Q: What does DFT-PBEsol give for N2OZr2 in I4/mmm, No. 139 (external pressure of 4.5 GPa)?
A: The cell volume per atom is 17.1 A^3/atom.

Q: What does PBE+D3(BJ) give for AlAs2In3N2 in Pm, No. 6?
A: The cell volume per atom is 19.2 A^3/atom.

Task: estimate the CHGNet 0.3.0 (machine-learned potential) result for GeO4Si in P21, No. 4 (external pressure of 8 GPa).
Answer: cell volume per atom 12.7 A^3/atom

Task: estimate the DFT (r2SCAN) result for Al4Sr in I4/mmm, No. 139 (+1.6% equibiaxial strain in (100)).
Answer: cell volume per atom 22.6 A^3/atom

Q: What does SevenNet-l3i5 (machine-learned potential) give for In2GaPAs2 in Cm (+2% biaxial strain in the (001) plane)?
A: The cell volume per atom is 27.2 A^3/atom.

Task: estimate the DFT-PBEsol result for Au2O3 in Fdd2, No. 43 (external pressure of 6 GPa).
Answer: cell volume per atom 12.4 A^3/atom
Experimentally, Au2O3 (Fdd2) at ambient pressure has a volume of 12.95 Å³/atom (diffraction).

Task: estimate the DFT (LDA) result for Al5Mo3 in P4/mmm, No. 123.
Answer: cell volume per atom 14.5 A^3/atom

Task: estimate the DFT-PBE result for Pt2CuIn in P4/mmm (+2% uniaxial strain along [100]).
Answer: cell volume per atom 16.0 A^3/atom